Computed values

crystal & space group & case & method & ionization potential (IP) [eV] & measured \\
\hline
alpha-Fe2O3 & R-3c & (01-12) surface & r2SCAN meta-GGA & 5.74 & Fe2O3 (hematite (alpha, corundum type), R-3c): ionisation energy = 6.6 eV (film, photoelectron spectroscopy) \\
K2NaAs & P63/mmc & (0001) surface & r2SCAN+rVV10 & 2.06 & - \\
InAl$_4$N$_5$(1 0 0) surface & P2$_1$ & - & r2SCAN meta-GGA & 5.41 & - \\
Zn2SiO4-III & Pnma & (210) surface & DFT (PBEsol) & 7.13 & - \\
HgF2 & Fm-3m & (111) surface & r2SCAN meta-GGA & 8.14 & - \\
SiO$_2$(1 1 0) surface & Cmc2$_1$ & - & r2SCAN+rVV10 & 7.54 & SiO2 (amorphous): ionisation energy = 9.4 eV \\
Ca$_4$Y$_4$Mn$_2$Fe$_2$GaZr$_3$O$_{24}$(0 1 0) surface & Cc & - & r2SCAN meta-GGA & 4.98 & - \\
LaAg3Sc2O6 & P63/mcm & (11-20) surface & r2SCAN meta-GGA & 5.05 & - \\